First-principles data

Task: estimate the r2SCAN+SOC result for monoclinic In₂B₅N₄As₃ in #8 (remark: doubtful: it includes the strain energy of another functional's geometry).
Answer: ΔH_f -0.08 eV per atom

Q: What does SG4 give for LuY3Ag2 in P4/mmm?
A: The ΔH_f is -0.19 eV per atom.

Q: What does RPA@r2SCAN give for SrGaAs in P3m1?
A: The ΔH_f is -0.80 eV per atom.

Task: estimate the PBEsol result for Mg4La in I4/m.
Answer: ΔH_f -0.05 eV per atom

Task: estimate the LDA result for TaNb2W3 in P4/mmm.
Answer: ΔH_f -0.08 eV per atom

Q: What does r2SCAN+rVV10 give for rhombohedral ordered PbHgS₁.₅Se₀.₅ in #166 (remark: doubtful: it includes the strain energy of another functional's geometry)?
A: The ΔH_f is -0.41 eV per atom.

Task: estimate the r²SCAN result for cubic Ca₂HgPb in #225.
Answer: ΔH_f -0.71 eV per atom

Q: What does PBEsol give for tetragonal YSi₂ in #139?
A: The ΔH_f is -0.30 eV per atom.

Task: estimate the r2SCAN+D3(BJ)-ATM result for hexagonal SrCu₂Al in #194.
Answer: ΔH_f -0.24 eV per atom

Task: estimate the LDA result for cubic Rb₂KIrO₆ in #225.
Answer: ΔH_f -1.28 eV per atom

Task: estimate the PET-MAD-S 1.6 (machine-learned potential) result for monoclinic BeZn₃Se₂STe in #8.
Answer: ΔH_f -0.81 eV per atom

Task: estimate the LDA result for rhombohedral TiAsPS₆ in #146.
Answer: ΔH_f -0.55 eV per atom

Q: What does PET-OMat-S (machine-learned potential) give for tetragonal Ti₃Cu₄ in #139?
A: The ΔH_f is -0.13 eV per atom.
Experiment gives it a formation enthalpy of -68 kJ/mol (calorimetry).

Q: What does PET-OMAD-S (machine-learned potential) give for trigonal ordered Mg₀.₅Hg₀.₅Te in #156?
A: The ΔH_f is -0.47 eV per atom.

Task: estimate the HSE06 result for tetragonal Mo₂RuNi in #123 (remark: doubtful: it includes the strain energy of another functional's geometry).
Answer: ΔH_f 0.03 eV per atom

Task: estimate the LDA result for rhombohedral Sn₃PbSi in #160 (remark: doubtful: it includes the strain energy of another functional's geometry).
Answer: ΔH_f 0.19 eV per atom

Task: estimate the HSE06 result for MgNbCuNi in F-43m (remark: doubtful: it includes the strain energy of another functional's geometry).
Answer: ΔH_f -0.01 eV per atom

Task: estimate the PBEsol result for ScFeO3 in Amm2 (remark: not the ground state).
Answer: ΔH_f -2.35 eV per atom

Q: What does LAK give for hexagonal Ra₂SrBr₆ in #189 (remark: doubtful: it includes the strain energy of another functional's geometry)?
A: The ΔH_f is -2.62 eV per atom.

Q: What does PBEsol give for ScKF4 in P4/mmm?
A: The ΔH_f is -3.52 eV per atom.

Task: estimate the PBEsol result for FrKF2 in R-3m.
Answer: ΔH_f -2.60 eV per atom

Task: estimate the r²SCAN result for cubic ScZr₃C in #221.
Answer: ΔH_f -0.35 eV per atom

Task: estimate the PBEsol result for CaF2 in Pnnm.
Answer: ΔH_f -3.89 eV per atom
When CaF2 (Fm-3m) is measured, the formation enthalpy is -1220 kJ/mol (298 K).

Q: What does HSE06 give for cubic Ca₂BrF₃ in #224 (remark: doubtful: it includes the strain energy of another functional's geometry)?
A: The ΔH_f is -3.23 eV per atom.